DFT results

Crystal & Symmetry & System & Method & Remark & Result & experimental value \\
\hline
CdZn$_{2}$HgSe$_{3}$Te & Cc, monoclinic & - & Stillinger-Weber (force field) & - & mean atomic volume 26.7 A^3/atom & - \\
Fr$_{9}$Bi$_{2}$Sb & Immm, orthorhombic & - & r2SCAN meta-GGA & - & calculated min. direct gap 0.498 eV & - \\
AlFeNi2C & P4/mmm & - & GGA-PBEsol & - & calculated bandgap 0.00 eV & - \\
CaBaGeS4 & P2_1/m & - & r2SCAN meta-GGA & - & ΔH$_{f}$ -1.65 eV atom⁻¹ & - \\
Y$_{3}$Ir & Cmcm, orthorhombic & - & GGA-PBEsol & - & mean atomic volume 25.9 A^3/atom & - \\
Ba3Sn2O7 & Cmmm & - & HSE06 hybrid DFT & - & calculated bandgap 3.46 eV & - \\
Li$_{2}$Ti$_{7}$Nb$_{6}$O$_{30}$ & P3, trigonal & -3% uniaxial strain along [1-100] & SCAN+rVV10 & - & effective mass of electrons 2.77 m_e & - \\
W$_{2}$Co$_{3}$Ag$_{3}$ & Amm2, orthorhombic & at 2.5 GPa & SevenNet-l3i5 (machine-learned potential) & - & mean atomic volume 14.7 A^3/atom & - \\
GdO2 & Fm-3m & - & GGA-PBEsol & - & mean atomic volume 13.0 A^3/atom & - \\
Pt4NiCu5 & P4/mmm & +2% biaxial strain in the (001) plane & PET-OMat-S (machine-learned potential) & - & mean atomic volume 13.3 A^3/atom & - \\
rock-salt InAs & Fm-3m & - & PET-OMAD-S (machine-learned potential) & without LO-TO splitting & ω$_{max}$(Γ) 125 1/cm & InAs (F-43m): highest zone-centre phonon 221.8 cm⁻¹ (polycrystal, 295 K, micro-Raman) \\
CsAgO2 & Pmmm & - & PBEsol+D3(BJ) & doubtful & reciprocal of the direction-averaged inverse hole effective mass 1.929 m_e & - \\
ReTiSe$_{4}$ & Cmmm, orthorhombic & - & r2SCAN+rVV10 & - & density of states N(E) averaged over approximately E$_{F}$ ± 0.2 eV 0.795 states/eV per atom & - \\
Nb4O5 & P42/nmc & +2.4% biaxial strain in the (100) plane & MGGAC & - & density of states N(E) averaged over approximately E$_{F}$ ± 0.4 eV 0.315 states/eV per atom & - \\
lead sulphide (PbS) & I4/mmm, tetragonal & - & r2SCAN+rVV10 & - & mean atomic volume 28.5 A^3/atom & PbS (Fm-3m): volume 25.91 Å³/atom (150 K, diffraction) \\
Ni$_{8}$PdAuSn$_{2}$ & P$\bar{1}$, triclinic & at 7.5 GPa & WC & - & calculated bandgap 0.00 eV & - \\
Mg$_{4}$P$_{2}$ClI & R$\bar{3}$m, rhombohedral & - & GGA-PBEsol & - & ΔH$_{f}$ -0.94 eV atom⁻¹ & - \\
BaAu$_{2}$Si & R3m, rhombohedral & - & MACE-MPA-0 (machine-learned potential) & - & elastic constant C$_{44}$ 16.49 GPa; polycrystalline Poisson's ratio ν (Hill average) 0.404; isotropic aggregate V$_{P}$ 2.886 km s⁻¹; transverse acoustic velocity v$_{T}$ in polycrystalline form 1.160 km s⁻¹; θ$_{D}$^el 132.2 K & - \\
CH$_{3}$Cl & Cmc2$_{1}$, orthorhombic & at 3 GPa & HSE06+D3 & - & distance from carbon to the furthest atom in its first coordination sphere 1.085 Å; relative change in volume ΔV/V$_{0}$ -19.28 % & - \\
C$_{4}$H$_{9}$N$_{7}$ & P2$_{1}$/m, monoclinic & at 6 GPa & r2SCAN+D3(BJ) & - & mean atomic volume 7.1 A^3/atom & C4H9N7 (P21/m) at ambient pressure: volume 9.42 Å³/atom (273 K, diffraction) \\
Li$_{7}$Ni$_{2}$ & P$\bar{3}$1m, trigonal & - & r2SCAN meta-GGA & - & density of states N(E) averaged over approximately E$_{F}$ ± 0.2 eV 0.588 states/eV per atom & - \\
RhAgPtNiAl$_{4}$ & Pmmm, orthorhombic & - & rMS-RPBEl & - & density of states N(E) averaged over approximately E$_{F}$ ± 0.2 eV 0.373 states/eV per atom & - \\
VMoSe$_{4}$ & Cm, monoclinic & - & r2SCAN+SOC & - & calculated bandgap 0.00 eV & - \\
Ti$_{2}$NiSi$_{2}$ & P4/mbm, tetragonal & - & HSE12+SOC & - & mean atomic volume 13.5 A^3/atom & - \\
Sc4BiSe3 & P2/c & - & MS-PBEl & doubtful: it includes the strain energy of another functional's geometry & energy relative to the I4/mmm ordering -22.16 meV/atom & - \\
zinc metasilicate ilmenite & - & - & HSE06 hybrid DFT & - & calculated min. direct gap 6.139 eV; reciprocal of the direction-averaged inverse hole effective mass 1.896 m_e & - \\
AgSnBi & P$\bar{4}$3m, cubic & - & WC & - & density of states N(E) averaged over approximately E$_{F}$ ± 0.4 eV 0.524 states/eV per atom & - \\
HfTiGe & P4/nmm & +2% biaxial strain in the (110) plane & rMS-RPBEl & - & density of states N(E) averaged over approximately E$_{F}$ ± 0.2 eV 0.781 states/eV per atom & - \\
InGa$_{5}$Al$_{2}$As$_{8}$ & C2, monoclinic & at 1.5 GPa & r2SCAN meta-GGA & - & mean atomic volume 23.0 A^3/atom & - \\
BaTaP$_{2}$ & R$\bar{3}$m, rhombohedral & - & rev-vdW-DF2 & - & density of states N(E) averaged over approximately E$_{F}$ ± 0.2 eV 0.592 states/eV per atom; Fermi velocity averaged over the Fermi surface 4.044 10⁵ m/s & - \\
Sc$_{3}$CoGa$_{3}$Ge$_{2}$ & P$\bar{6}$2m, hexagonal & - & GGA-PBEsol & - & calculated bandgap 0.00 eV & - \\
indium monoselenide (InSe) & - & 2D form, +1.6% uniaxial strain along a shortest lattice vector, other dimensions held & r2SCAN meta-GGA & - & effective mass of electrons 0.19 m_e & - \\